DFT results

| compound | symmetry | theory | remark | result | observed |
|---|---|---|---|---|---|
| VSnO4 | Cmmm | AM05 | - | N(E) within ~0.2 eV of E$_{F}$ 0.386 states/eV per atom; spin polarisation in the vicinity of the Fermi level 99.77 %; maximum site-projected spin moment 0.997 μ_B | - |
| LaI$_{3}$ | P6$_{3}$/m, No. 176 | HSE06 | - | theoretical band gap E$_{g}$ 3.1 eV | LaI3 (Cmcm): band gap = 3.3 eV |
| Ga4P3Sb | Amm2 | LDA | without LO-TO splitting | maximum zone-center phonon frequency (no LO-TO splitting) 364 cm-1 | - |
| TaV2MoSe6 | R3 | PBEsol | - | N(E) within ~0.2 eV of E$_{F}$ 0.635 states/eV per atom; spin polarisation in the vicinity of the Fermi level 58.05 %; maximum site-projected spin moment 1.593 μ_B | - |